Computed values

According to PW91, zincite (ZnO) (+1% [1-100] uniaxial strain) has a hole mass (harmonic mean over directions) of 0.481 m_e, an energy relative to the unstrained cell of 0.346 meV/atom and a uniaxial stress, positive in tension of 0.858 GPa. Measurements on unstrained ZnO (wurtzite, P63mc) find a hole mass of 0.59 m_e (single value).
At the LDA level, Co2 Cu2 Ir1 Pt1 (P3m1, No. 156) (+1.5% [0001] uniaxial strain) shows a density of states within about 0.4 eV of the Fermi level of 1.046 states/eV per atom, a spin polarisation near the Fermi level of -42.66 % and a largest spin moment on one atom of 1.696 μB.
According to LDA, B3 Ga1 N2 P2 (Pmm2, No. 25) has a hole mass (harmonic mean over directions) of 0.400 m_e.
According to MACE-MPA-0 (machine-learned potential), Ga2AlP3 (I-4m2) (+0.5% uniaxial strain along [100]) has a volume of 21 Å³/atom.
According to WC, Ba2ZrTiO6 (Amm2) (+3% biaxial strain in the (001) plane) has an electron effective mass of 1.41 m_e.
According to revTPSS, zinc-blende InSb (F-43m) has a volume of 35 Å³/atom. Experiment gives InSb (F-43m) a volume of 33.85 Å³/atom (diffraction).
According to PBE, rock-salt SrS (Fm-3m, No. 225) has a volume of 28 Å³/atom. Measurements on it find a volume of 27.26 Å³/atom (diffraction).
At the HSE06 level, I1 Li1 (P63mc, No. 186) shows a calculated band gap of 5.2 eV. Experimentally, I1 Li1 (P63mc) has an optical gap of 6.12 eV (film, exciton spectrum).
According to PBEsol, C1 Ge2 Pb2 Sn1 (I-4m2, No. 119) has a volume of 26 Å³/atom.
According to LDA, chalcopyrite CuGaSe2 (I-42d, No. 122) (+0.75% biaxial strain parallel to (001)) has a strain normal to the (001) plane of -0.930 %.
At the HSE06@PBE level, Bi1 K1 O6 Zr2 (P4/mmm, No. 123) shows a calculated band gap of 3.6 eV.
At the PBE level, Zr4CdAlC2 (P-6m2) shows a volume of 18 Å³/atom.
At the PBE level, Ge3Si3N8 (Cc) (+1% biaxial strain in the (010) plane) shows an electron effective mass of 0.36 m_e.
At the PBEsol level, Ag2 F4 Mn1 (I4/mmm, No. 139) (fixed K2MnF4 cell) shows a mean distance to the nearest neighbour of 2.158 Å and a mean distance from the Ag site to its 9 nearest neighbours of 2.887 Å.
According to HSE06@PBE, InGa5N6 (Cm) has a calculated band gap of 2.5 eV.
According to PBEsol, Al1 Ga1 S3 (Pmn21, No. 31) has a volume of 22 Å³/atom.